Simulation summary

At the DFT-r2SCAN level, RuO2 (space group P42/mnm) shows a formation energy per atom of -1.19 eV/atom. In experiments on it, the formation enthalpy is -305.1 kJ/mol (298 K, Kubaschewski thermochemical tables).
At the DFT-r2SCAN level, Ag$_3$La$_3$Sb$_4$ (space group I$\bar{4}$3d, No. 220) shows a formation energy per atom of -0.90 eV/atom.
According to r2SCAN+rVV10, BiF$_6$H (space group P2$_1$, No. 4) has a formation energy per atom of -1.90 eV/atom.
According to r2SCAN+rVV10, PbS$_2$Sr (space group P4/mmm, No. 123) has a formation energy per atom of -1.59 eV/atom.